Relaxed structures from a DFT study of Pt on Bi's site in Bi2Te3 (R-3m)

They can include metastable forms and reference structures, such as a clean host or a free molecule. Learned potentials proposed many of the starting structures, and made any amorphous part.

A periodic cell (Bi19PtTe30, charge -1), relaxed in r2SCAN+rVV10 with forces of up to 0.10 eV/Å left:
50
Lattice="-10.9873 3.8061 0 -2.1975 6.3435 -10.4599 -2.1975 -8.8809 -10.4599" pbc="T T T"
Bi -8.792 0.011 -18.932
Bi -13.206 0.055 -18.856
Te -6.624 -1.255 -17.16
Te -13.207 2.574 -17.15
Te -10.994 -1.224 -17.128
Te -13.181 -2.479 -14.286
Te -8.79 -2.484 -14.275
Te -6.583 1.284 -14.251
Te -4.372 -2.466 -14.248
Te -10.943 1.315 -14.166
Te -13.155 5.072 -14.192
Te -8.787 5.1 -14.23
Bi -8.797 0.014 -12.553
Bi -11.02 -3.791 -12.53
Bi -6.598 -3.797 -12.531
Bi -13.199 0.003 -12.503
Bi -6.552 3.816 -12.514
Bi -13.245 7.62 -12.516
Bi -4.401 0.008 -12.442
Bi -10.919 3.899 -12.43
Te -4.422 -5.169 -10.587
Te -8.809 -5.035 -10.489
Te -10.985 -1.264 -10.49
Te -6.613 6.322 -10.465
Te -8.761 2.544 -10.4
Te -4.415 2.527 -10.408
Te -11.03 6.349 -10.416
Te -6.313 -1.386 -10.227
Te -2.476 -1.389 -10.218
Pt -4.407 -2.609 -8.778
Bi -2.226 -6.315 -8.487
Bi -8.724 -2.486 -8.428
Bi -11.038 1.285 -8.429
Bi -8.826 5.058 -8.402
Bi -4.418 5.074 -8.384
Bi -6.531 1.213 -8.25
Bi -2.306 1.234 -8.242
Te -6.207 -3.611 -7.094
Te -2.614 -3.619 -7.098
Te -8.854 -0.055 -6.603
Te -11.031 3.743 -6.62
Te -6.636 3.807 -6.63
Te -2.21 3.851 -6.633
Te -4.415 0.073 -6.464
Te -2.191 -1.382 -3.881
Te -8.793 2.563 -3.788
Te -4.415 2.61 -3.801
Bi -6.615 1.308 -2.007
Bi -2.215 1.346 -2.047
Te -0.031 -0.003 -0.028

A periodic cell (Bi19PtTe30, charge +1), relaxed in HSE06:
50
Lattice="-10.9873 3.8061 0 -2.1975 6.3435 -10.4599 -2.1975 -8.8809 -10.4599" pbc="T T T"
Te -4.405 -2.524 -20.901
Bi -8.763 -0.032 -18.899
Bi -13.182 0.01 -18.82
Te -13.195 2.525 -17.151
Te -10.968 -1.253 -17.127
Te -6.597 -1.298 -17.142
Te -4.356 -2.487 -14.254
Te -13.183 -2.511 -14.209
Te -8.757 -2.49 -14.224
Te -10.963 1.296 -14.153
Te -6.58 1.33 -14.211
Te -13.161 5.131 -14.173
Te -8.826 5.081 -14.168
Bi -8.83 0.036 -12.556
Bi -10.982 -3.798 -12.486
Bi -6.571 -3.776 -12.528
Bi -13.192 -0.007 -12.517
Bi -4.398 0.015 -12.493
Bi -6.6 3.806 -12.458
Bi -10.955 3.9 -12.486
Bi -13.174 7.641 -12.454
Te -8.78 -5.085 -10.471
Te -10.974 -1.26 -10.473
Te -4.412 2.524 -10.438
Te -8.795 2.56 -10.427
Te -10.994 6.337 -10.426
Te -6.589 6.343 -10.431
Te -4.396 -4.834 -10.301
Te -6.343 -1.429 -10.283
Te -2.447 -1.38 -10.254
Pt -4.398 -2.555 -8.735
Bi -2.214 -6.354 -8.447
Bi -8.772 -2.52 -8.429
Bi -6.63 1.23 -8.407
Bi -2.192 1.247 -8.4
Bi -11.027 1.286 -8.431
Bi -4.389 5.044 -8.357
Bi -8.775 5.061 -8.348
Te -6.247 -3.635 -7.099
Te -2.563 -3.63 -7.066
Te -4.422 -0.422 -7.033
Te -8.861 -0.054 -6.679
Te -11.014 3.763 -6.667
Te -6.593 3.723 -6.644
Te -2.215 3.758 -6.646
Te -4.374 2.545 -3.772
Te -2.181 -1.227 -3.738
Te -8.767 2.567 -3.741
Bi -2.205 1.242 -2.065
Bi -6.583 1.315 -2.003

A periodic cell (Bi19PtTe30, net moment 1 μB), relaxed in HSE06 with forces of up to 0.10 eV/Å left:
50
Lattice="-10.9873 3.8061 0 -2.1975 6.3435 -10.4599 -2.1975 -8.8809 -10.4599" pbc="T T T"
Bi -8.77 0.011 -18.864
Bi -13.186 0.014 -18.818
Te -10.979 -1.265 -17.128
Te -6.589 -1.28 -17.137
Te -13.206 2.53 -17.141
Te -13.159 -2.485 -14.201
Te -8.746 -2.48 -14.215
Te -4.358 -2.476 -14.232
Te -10.938 1.331 -14.195
Te -6.575 1.345 -14.221
Te -8.837 5.097 -14.166
Te -13.174 5.142 -14.149
Bi -8.822 0.065 -12.577
Bi -10.973 -3.784 -12.478
Bi -6.567 -3.771 -12.497
Bi -13.165 0.025 -12.501
Bi -4.402 0.028 -12.476
Bi -6.632 3.845 -12.475
Bi -11.053 3.841 -12.383
Bi -13.185 7.654 -12.447
Te -10.96 -1.247 -10.471
Te -2.199 -8.85 -10.437
Te -8.78 -5.071 -10.45
Te -2.308 -1.286 -10.374
Te -4.415 2.544 -10.431
Te -8.783 2.565 -10.437
Te -10.985 6.358 -10.43
Te -6.58 6.356 -10.441
Te -4.385 -4.787 -10.276
Te -6.326 -1.428 -10.238
Pt -4.415 -2.548 -8.675
Bi -2.212 -6.323 -8.441
Bi -8.759 -2.551 -8.4
Bi -6.628 1.212 -8.394
Bi -2.217 1.233 -8.415
Bi -11.038 1.293 -8.435
Bi -8.772 5.069 -8.359
Bi -4.393 5.058 -8.36
Te -2.559 -3.616 -7.054
Te -6.358 -3.711 -6.962
Te -4.426 -0.413 -7.005
Te -8.865 -0.045 -6.676
Te -11.013 3.777 -6.68
Te -2.223 3.75 -6.658
Te -6.593 3.742 -6.646
Te -4.359 2.577 -3.759
Te -2.176 -1.197 -3.729
Te -8.77 2.58 -3.737
Bi -2.193 1.272 -2.057
Bi -6.589 1.279 -2.027

A periodic cell (Bi19PtTe30, charge -1), relaxed in HSE06 with forces of up to 0.12 eV/Å left:
50
Lattice="-10.9873 3.8061 0 -2.1975 6.3435 -10.4599 -2.1975 -8.8809 -10.4599" pbc="T T T"
Bi -13.187 0.003 -18.84
Bi -8.792 0.082 -18.754
Te -11.025 -1.336 -17.139
Te -6.584 -1.282 -17.119
Te -13.236 2.516 -17.133
Te -8.885 2.423 -17.022
Te -10.965 1.294 -14.253
Te -13.153 -2.502 -14.185
Te -8.743 -2.491 -14.221
Te -4.351 -2.486 -14.206
Te -6.584 1.347 -14.248
Te -13.194 5.15 -14.185
Bi -8.831 0.072 -12.613
Bi -10.966 -3.786 -12.467
Bi -6.558 -3.764 -12.47
Bi -13.137 0.014 -12.46
Bi -4.407 0.035 -12.482
Bi -6.656 3.887 -12.481
Bi -13.174 7.655 -12.464
Bi -11.034 3.842 -12.415
Te -13.095 2.626 -10.559
Te -10.946 -1.268 -10.458
Te -8.769 2.559 -10.495
Te -10.956 6.368 -10.479
Te -6.584 6.355 -10.464
Te -2.196 -8.859 -10.445
Te -8.775 -5.062 -10.42
Te -4.413 2.556 -10.443
Te -4.404 -4.705 -10.192
Te -6.295 -1.433 -10.183
Pt -4.409 -2.521 -8.647
Bi -2.226 -6.302 -8.444
Bi -6.625 1.184 -8.413
Bi -2.238 1.223 -8.449
Bi -11.048 1.274 -8.443
Bi -8.769 5.056 -8.39
Bi -4.411 5.066 -8.377
Bi -8.729 -2.611 -8.311
Te -2.566 -3.596 -7.062
Te -4.415 -0.418 -7.032
Te -8.857 -0.044 -6.66
Te -2.237 3.734 -6.69
Te -11.021 3.773 -6.706
Te -6.594 3.753 -6.652
Te -6.516 -1.153 -3.812
Te -8.764 2.592 -3.759
Te -4.33 2.609 -3.754
Te -2.165 -1.173 -3.743
Bi -6.576 1.27 -2.056
Bi -2.189 1.262 -2.058

A periodic cell (Bi19PtTe30, charge +3), relaxed in HSE06:
50
Lattice="-10.9873 3.8061 0 -2.1975 6.3435 -10.4599 -2.1975 -8.8809 -10.4599" pbc="T T T"
Te -4.4 -2.51 -20.829
Bi -8.767 -0.028 -18.916
Bi -13.137 -0.034 -18.792
Te -13.21 2.501 -17.164
Te -6.606 -1.304 -17.135
Te -10.945 -1.222 -17.061
Te -8.78 -2.487 -14.276
Te -4.389 -2.473 -14.298
Te -13.192 -2.536 -14.246
Te -10.986 1.29 -14.207
Te -6.621 1.335 -14.18
Te -13.178 5.129 -14.221
Te -8.808 5.024 -14.125
Bi -6.592 -3.783 -12.552
Bi -13.218 -0.012 -12.571
Bi -8.873 -0.022 -12.586
Bi -11.055 3.881 -12.579
Bi -10.963 -3.767 -12.492
Bi -4.462 -0.015 -12.514
Bi -13.121 7.556 -12.454
Bi -6.555 3.788 -12.4
Te -8.79 -5.092 -10.484
Te -11.047 -1.236 -10.49
Te -6.413 -1.408 -10.374
Te -4.376 2.504 -10.384
Te -10.945 6.3 -10.388
Te -6.57 6.325 -10.419
Te -4.424 -4.829 -10.335
Te -2.463 -1.376 -10.309
Te -8.737 2.516 -10.303
Pt -4.49 -2.554 -8.867
Bi -2.233 -6.581 -8.55
Bi -8.857 -2.515 -8.484
Bi -6.788 1.313 -8.48
Bi -2.06 1.267 -8.414
Bi -11.042 1.391 -8.405
Bi -4.405 4.983 -8.317
Bi -8.71 5.151 -8.29
Te -6.324 -3.615 -7.177
Te -2.771 -3.063 -6.86
Te -4.141 -0.701 -6.938
Te -8.886 -0.043 -6.688
Te -6.615 3.711 -6.621
Te -2.184 3.733 -6.623
Te -10.93 3.806 -6.627
Te -4.366 2.508 -3.799
Te -8.76 2.552 -3.712
Te -2.122 -1.251 -3.649
Bi -2.21 1.292 -2.076
Bi -6.543 1.304 -1.999

A periodic cell (Bi19PtTe30, charge +1), relaxed in DD-RSH-CAM:
50
Lattice="-10.9873 3.8061 0 -2.1975 6.3435 -10.4599 -2.1975 -8.8809 -10.4599" pbc="T T T"
Te -4.407 -2.524 -20.901
Bi -8.764 -0.031 -18.889
Bi -13.183 0.009 -18.81
Te -10.967 -1.255 -17.098
Te -6.6 -1.301 -17.112
Te -13.199 2.523 -17.125
Te -8.754 -2.487 -14.254
Te -4.354 -2.484 -14.286
Te -13.18 -2.509 -14.236
Te -10.959 1.3 -14.179
Te -6.577 1.337 -14.245
Te -13.161 5.133 -14.201
Te -8.826 5.084 -14.195
Bi -8.823 0.037 -12.566
Bi -10.98 -3.799 -12.497
Bi -6.569 -3.775 -12.537
Bi -13.19 -0.005 -12.528
Bi -4.399 0.013 -12.502
Bi -6.6 3.807 -12.471
Bi -10.959 3.897 -12.494
Bi -13.174 7.64 -12.465
Te -8.779 -5.084 -10.472
Te -10.971 -1.258 -10.475
Te -4.411 2.524 -10.437
Te -8.796 2.56 -10.427
Te -10.994 6.337 -10.425
Te -6.589 6.341 -10.43
Te -4.397 -4.84 -10.305
Te -6.345 -1.429 -10.283
Te -2.447 -1.378 -10.252
Pt -4.4 -2.556 -8.721
Bi -2.216 -6.351 -8.437
Bi -8.771 -2.521 -8.418
Bi -6.631 1.227 -8.396
Bi -2.193 1.247 -8.389
Bi -11.029 1.287 -8.42
Bi -4.391 5.043 -8.346
Bi -8.777 5.061 -8.336
Te -6.246 -3.637 -7.074
Te -2.567 -3.627 -7.038
Te -4.421 -0.424 -7.004
Te -8.866 -0.057 -6.647
Te -6.596 3.718 -6.615
Te -11.016 3.76 -6.636
Te -2.217 3.755 -6.618
Te -2.179 -1.23 -3.768
Te -4.373 2.547 -3.803
Te -8.762 2.57 -3.769
Bi -2.204 1.245 -2.074
Bi -6.581 1.311 -2.014

A periodic cell (Bi19PtTe30, net moment 1 μB), relaxed in DD-RSH-CAM:
50
Lattice="-10.9873 3.8061 0 -2.1975 6.3435 -10.4599 -2.1975 -8.8809 -10.4599" pbc="T T T"
Bi -8.77 0.011 -18.854
Bi -13.187 0.014 -18.808
Te -10.979 -1.268 -17.099
Te -6.591 -1.283 -17.107
Te -13.209 2.529 -17.117
Te -4.355 -2.473 -14.263
Te -6.573 1.352 -14.255
Te -13.156 -2.483 -14.23
Te -8.743 -2.477 -14.244
Te -10.935 1.338 -14.223
Te -13.172 5.143 -14.174
Te -8.839 5.1 -14.192
Bi -8.816 0.066 -12.588
Bi -10.971 -3.785 -12.489
Bi -6.565 -3.77 -12.506
Bi -13.161 0.026 -12.514
Bi -4.404 0.026 -12.485
Bi -6.63 3.844 -12.487
Bi -13.184 7.654 -12.458
Bi -11.05 3.841 -12.394
Te -10.956 -1.247 -10.472
Te -2.201 -8.85 -10.437
Te -8.779 -5.071 -10.449
Te -2.308 -1.285 -10.374
Te -4.416 2.543 -10.431
Te -8.783 2.564 -10.435
Te -10.986 6.358 -10.429
Te -6.58 6.356 -10.44
Te -4.387 -4.792 -10.279
Te -6.328 -1.428 -10.238
Pt -4.417 -2.549 -8.663
Bi -2.214 -6.32 -8.432
Bi -8.757 -2.549 -8.39
Bi -6.63 1.211 -8.383
Bi -2.219 1.234 -8.402
Bi -11.039 1.293 -8.424
Bi -8.773 5.07 -8.347
Bi -4.395 5.058 -8.349
Te -2.564 -3.613 -7.028
Te -4.429 -0.416 -6.978
Te -6.359 -3.716 -6.931
Te -8.868 -0.049 -6.644
Te -6.596 3.736 -6.616
Te -2.225 3.747 -6.63
Te -11.016 3.774 -6.649
Te -2.175 -1.199 -3.758
Te -8.767 2.584 -3.766
Te -4.358 2.578 -3.79
Bi -2.191 1.276 -2.065
Bi -6.587 1.28 -2.037

A periodic cell (Bi19PtTe30, charge -1), relaxed in DD-RSH-CAM:
50
Lattice="-10.9873 3.8061 0 -2.1975 6.3435 -10.4599 -2.1975 -8.8809 -10.4599" pbc="T T T"
Bi -13.188 -0.002 -18.829
Bi -8.785 0.078 -18.75
Te -11.022 -1.342 -17.111
Te -6.582 -1.288 -17.091
Te -13.24 2.514 -17.108
Te -8.879 2.422 -16.998
Te -8.738 -2.485 -14.251
Te -10.955 1.307 -14.289
Te -6.579 1.359 -14.279
Te -13.15 -2.497 -14.215
Te -4.346 -2.482 -14.236
Te -13.188 5.153 -14.209
Bi -8.823 0.078 -12.623
Bi -10.964 -3.781 -12.479
Bi -6.558 -3.76 -12.48
Bi -13.127 0.025 -12.477
Bi -4.402 0.033 -12.488
Bi -6.645 3.888 -12.49
Bi -13.176 7.656 -12.469
Bi -11.022 3.849 -12.433
Te -13.101 2.624 -10.559
Te -10.936 -1.269 -10.457
Te -8.771 2.553 -10.488
Te -10.96 6.366 -10.468
Te -6.582 6.363 -10.458
Te -2.198 -8.857 -10.444
Te -8.775 -5.064 -10.421
Te -4.419 2.555 -10.442
Te -4.405 -4.719 -10.203
Te -6.303 -1.434 -10.19
Pt -4.413 -2.528 -8.646
Bi -2.223 -6.302 -8.438
Bi -6.632 1.186 -8.403
Bi -2.24 1.216 -8.435
Bi -11.053 1.274 -8.434
Bi -8.772 5.052 -8.379
Bi -4.411 5.063 -8.365
Bi -8.731 -2.605 -8.304
Te -2.581 -3.595 -7.044
Te -4.427 -0.434 -7.01
Te -2.239 3.725 -6.66
Te -11.026 3.767 -6.675
Te -8.866 -0.049 -6.63
Te -6.597 3.743 -6.62
Te -6.527 -1.153 -3.83
Te -2.166 -1.176 -3.764
Te -8.765 2.595 -3.784
Te -4.332 2.607 -3.782
Bi -6.576 1.281 -2.057
Bi -2.185 1.275 -2.06

A periodic cell (Bi19PtTe30, charge +3), relaxed in DD-RSH-CAM with forces of up to 0.13 eV/Å left:
50
Lattice="-10.9873 3.8061 0 -2.1975 6.3435 -10.4599 -2.1975 -8.8809 -10.4599" pbc="T T T"
Te -4.403 -2.516 -20.834
Bi -8.769 -0.029 -18.906
Bi -13.143 -0.03 -18.784
Te -6.601 -1.29 -17.106
Te -13.226 2.512 -17.145
Te -10.943 -1.224 -17.041
Te -13.187 -2.531 -14.276
Te -8.781 -2.483 -14.294
Te -4.383 -2.476 -14.334
Te -10.984 1.292 -14.224
Te -6.616 1.35 -14.207
Te -13.178 5.134 -14.239
Te -8.819 5.03 -14.134
Bi -6.589 -3.781 -12.569
Bi -13.217 -0.007 -12.584
Bi -8.861 -0.014 -12.589
Bi -11.062 3.875 -12.582
Bi -10.966 -3.772 -12.501
Bi -4.459 -0.023 -12.532
Bi -13.119 7.564 -12.458
Bi -6.563 3.792 -12.408
Te -8.787 -5.091 -10.483
Te -11.041 -1.234 -10.492
Te -6.427 -1.412 -10.377
Te -4.373 2.503 -10.387
Te -10.943 6.298 -10.386
Te -6.566 6.327 -10.415
Te -4.431 -4.824 -10.335
Te -2.455 -1.363 -10.32
Te -8.735 2.515 -10.299
Pt -4.479 -2.535 -8.86
Bi -2.236 -6.549 -8.54
Bi -8.86 -2.515 -8.474
Bi -6.757 1.289 -8.456
Bi -2.076 1.255 -8.386
Bi -11.051 1.373 -8.392
Bi -4.397 4.989 -8.306
Bi -8.72 5.141 -8.275
Te -6.324 -3.612 -7.188
Te -2.77 -3.098 -6.854
Te -4.164 -0.687 -6.912
Te -8.887 -0.046 -6.663
Te -6.612 3.7 -6.602
Te -2.182 3.724 -6.594
Te -10.938 3.786 -6.592
Te -4.362 2.509 -3.828
Te -2.112 -1.261 -3.669
Te -8.756 2.555 -3.739
Bi -2.206 1.296 -2.08
Bi -6.542 1.299 -2.011
